PbZn3S4 in P3m1 / DFT (PBEsol) (remark: doubtful) / orientationally averaged electronic relative permittivity εr,∞: 7.146 / static refractive index n(0) averaged over directions: 2.673
rutile GeO2 in P42/mnm, +0.75% biaxial strain in the (001) plane / DFT (PBE) (remark: doubtful) / orientationally averaged electronic relative permittivity εr,∞: 4.596 / static refractive index n(0) averaged over directions: 2.144; vs experiment: unstrained GeO2 (P42/mnm): electronic permittivity = 4.4 (along c); unstrained GeO2 (tetragonal, rutile, P42/mnm): refractive index = 2.05
zinc-blende SiC, at 4 gigapascals / PBEsol+D3(BJ) / orientationally averaged electronic relative permittivity εr,∞: 6.956 / static refractive index n(0) averaged over directions: 2.637 / linear birefringence (e-ray index minus o-ray index): 0.000; vs experiment: SiC (3C, F-43m) at ambient pressure: electronic permittivity = 6.52; SiC (cubic, F-43m) at ambient pressure: refractive index = 2.65 (at 589 nm); SiC (moissanite, P63mc) at ambient pressure: size of the birefringence = 0.043 (synthetic)
ordered Mg0.5Zn0.5Te in P3m1, trigonal, +1.6% (0001) biaxial strain / DFT (PBEsol) (remark: doubtful) / orientationally averaged electronic relative permittivity εr,∞: 7.277
fluorite CaF2, -1.2% (001) biaxial strain / DFT (PBE) / orientationally averaged electronic relative permittivity εr,∞: 2.309; vs experiment: unstrained CaF2 (fluorite, Fm-3m): electronic permittivity = 2.045
AlInCu2O4 in P2/m, monoclinic / DFT (PBEsol) (remark: doubtful) / orientationally averaged electronic relative permittivity εr,∞: 5.496 / static refractive index n(0) averaged over directions: 2.344
rock-salt AgCl in Fm-3m, cubic, under uniaxial strain of +0.8% in the [001] direction / DFT-LDA / orientationally averaged electronic relative permittivity εr,∞: 5.381 / static refractive index n(0) averaged over directions: 2.320 / linear birefringence (e-ray index minus o-ray index): -0.019; vs experiment: unstrained AgCl (Fm-3m): electronic permittivity = 3.92 (298 K), refractive index = 2 (rounded)
zinc-blende SiGe in F-43m / DFT (PBE) (remark: doubtful) / orientationally averaged electronic relative permittivity εr,∞: 15.73
wurtzite CdS in P6_3mc, hexagonal / DFT (PBEsol) (remark: doubtful) / orientationally averaged electronic relative permittivity εr,∞: 6.285; vs experiment: electronic permittivity = 5.4 (wurtzite)
Sb2SSeTe in R3m, rhombohedral / PBE+D3(BJ) (remark: doubtful) / orientationally averaged electronic relative permittivity εr,∞: 32.24 / static refractive index n(0) averaged over directions: 5.678
MgZnO2 in P-4m2, +0.75% biaxial strain in the (001) plane / PBE+U+D3(BJ) / orientationally averaged electronic relative permittivity εr,∞: 3.718
cubic AlP / DFT (PBE) / orientationally averaged electronic relative permittivity εr,∞: 8.158 / static refractive index n(0) averaged over directions: 2.856 / linear birefringence (e-ray index minus o-ray index): 0.000; vs experiment: electronic permittivity = 7.6 (zincblende, 300 K), refractive index = 3 (zincblende, at 500 nm)
Co2TiZrSb2 in P-4m2, tetragonal / BLYP (remark: doubtful) / orientationally averaged electronic relative permittivity εr,∞: 20.65 / static refractive index n(0) averaged over directions: 4.545
ordered Ge0.5Si0.5O2 in Cmmm, orthorhombic / DFT (PBEsol) / orientationally averaged electronic relative permittivity εr,∞: 4.015
Mg3HgS2Se2 in P3m1, trigonal / DFT (PBEsol) (remark: doubtful) / orientationally averaged electronic relative permittivity εr,∞: 5.696 / static refractive index n(0) averaged over directions: 2.387
geikielite (TiMgO3) / DFT (PBE) / orientationally averaged electronic relative permittivity εr,∞: 4.715 / static refractive index n(0) averaged over directions: 2.171 / linear birefringence (e-ray index minus o-ray index): -0.294; vs experiment: refractive index = 2.19 (geikielite (hexagonal), mean index)